SmBO3 (Pnma)
functional: HSE06
volume: 11.3 Å³ per atom
lab value: SmBO3 (P1): volume = 11.80 Å³/atom (diffraction)